First-principles data

Calculations on ZnAgPS<sub>4</sub> (I-4, no. 82) with M06-SX yield a computed largest gap near E<sub>F</sub> of 3.817 eV and a computed HOMO-LUMO energy gap ΔE<sub>HL</sub> of 3.817 eV. Measurements on ZnAgPS4 (phase not stated) find a band gap of 2.76 eV.
With HSE06, we obtain for hafnium-site niobium (Nb<sub>Hf</sub>) in HfY<sub>2</sub>O<sub>5</sub> (C2/c, no. 15) (1 in 4) a computed largest gap near E<sub>F</sub> of 3.368 eV, a computed HOMO-LUMO energy gap ΔE<sub>HL</sub> of 2.114 eV, a net spin magnetic moment per cell of 1 Bohr magnetons and a highest spin magnetic moment among all atomic sites of 0.540 Bohr magnetons.
With HISS, we obtain for zinc-site antimony (Sb<sub>Zn</sub>) in ZnBa<sub>2</sub>O<sub>2</sub>Cl<sub>2</sub> (C2/m, no. 12) (1 in 6) a computed largest gap near E<sub>F</sub> of 2.373 eV, a computed HOMO-LUMO energy gap ΔE<sub>HL</sub> of 2.111 eV, a net spin magnetic moment per cell of 1 Bohr magnetons and a highest spin magnetic moment among all atomic sites of 0.125 Bohr magnetons.
Calculations on rock-salt BaO (Fm-3m, no. 225) with HSE06 yield a computed largest gap near E<sub>F</sub> of 3.314 eV and a computed HOMO-LUMO energy gap ΔE<sub>HL</sub> of 3.314 eV. Experiment gives BaO (Fm-3m) a band gap of 4.0 eV (rocksalt).
With HSE06, we obtain for tellurium-site bismuth (Bi<sub>Te</sub>) (next to 6 Li and 3 Na) in LiNaTe (P-62m, no. 189) (1 in 9) a computed largest gap near E<sub>F</sub> of 1.845 eV, a net spin magnetic moment per cell of 1 Bohr magnetons and a highest spin magnetic moment among all atomic sites of 0.305 Bohr magnetons.
Calculations on In<sub>7</sub>NP<sub>6</sub> (Cm, no. 8) with HSE06 yield a computed largest gap near E<sub>F</sub> of 0.473 eV and a computed HOMO-LUMO energy gap ΔE<sub>HL</sub> of 0.473 eV.
With HSE06, we obtain for SnSr<sub>2</sub>O<sub>4</sub> (P4<sub>2</sub>/ncm, no. 138) a computed largest gap near E<sub>F</sub> of 4.608 eV and a computed HOMO-LUMO energy gap ΔE<sub>HL</sub> of 4.608 eV. In experiments on SnSr2O4 (Cmce), the optical gap is 4.6 eV (roughly, at an unstated temperature, by optical absorption).
With r2SCAN, we obtain for phosphorus-site chlorine (Cl<sub>P</sub>) in chalcopyrite CdGeP<sub>2</sub> (1 in 16) a computed largest gap near E<sub>F</sub> of 0.811 eV and a computed HOMO-LUMO energy gap ΔE<sub>HL</sub> of 0.811 eV. When undoped CdGeP2 (chalcopyrite, I-42d) is measured, the band gap is 1.72 eV.
With HSE06, we obtain for Cd<sub>3</sub>Pb<sub>4</sub>S<sub>5</sub>Te<sub>2</sub> (P1, no. 1) a computed largest gap near E<sub>F</sub> of 1.245 eV and a computed HOMO-LUMO energy gap ΔE<sub>HL</sub> of 1.245 eV.
Calculations on the neutral strontium vacancy (V<sub>Sr</sub>) (site 1 of 2) in Sr<sub>3</sub>BaS<sub>4</sub> (P4/mmm, no. 123) (32-atom cell) with HSE06 yield a computed largest gap near E<sub>F</sub> of 3.004 eV, a computed HOMO-LUMO energy gap ΔE<sub>HL</sub> of 0.000 eV, a net spin magnetic moment per cell of 2 Bohr magnetons and a highest spin magnetic moment among all atomic sites of 0.283 Bohr magnetons.
Calculations on SnGa4S7 (Pc) with PBEsol yield a computed largest gap near E<sub>F</sub> of 2.272 eV and a computed HOMO-LUMO energy gap ΔE<sub>HL</sub> of 2.272 eV. In the lab, SnGa4S7 (Pc) shows a band gap of 3.1 eV (monoclinic).
Calculations on B<sub>4</sub>PAs<sub>2</sub>Sb (Cm, no. 8) with HSE06 yield a computed largest gap near E<sub>F</sub> of 1.395 eV and a computed HOMO-LUMO energy gap ΔE<sub>HL</sub> of 1.395 eV.
Calculations on a neutral Y interstitial in SrY2F8 (P4/mmm) (33-atom cell) with DSH yield a computed largest gap near E<sub>F</sub> of 9.524 eV, a net spin magnetic moment per cell of 1 Bohr magnetons and a highest spin magnetic moment among all atomic sites of 0.138 Bohr magnetons.
With r2SCAN50, we obtain for Si substituting for Cd in zinc-blende CdS (F-43m) (1 in 16) (remark: doubtful) a computed largest gap near E<sub>F</sub> of 2.995 eV. In the lab, undoped CdS (F-43m) shows a band gap of 2.5 eV.
With LDA, we obtain for sulfur-site chlorine (Cl<sub>S</sub>) in a sheet of YSI (1 in 12) a computed largest gap near E<sub>F</sub> of 2.518 eV and a computed HOMO-LUMO energy gap ΔE<sub>HL</sub> of 0.000 eV.
With r2SCAN, we obtain for GaSc<sub>6</sub>YN<sub>8</sub> (Pmm2, no. 25) a computed largest gap near E<sub>F</sub> of 0.563 eV and a computed HOMO-LUMO energy gap ΔE<sub>HL</sub> of 0.563 eV.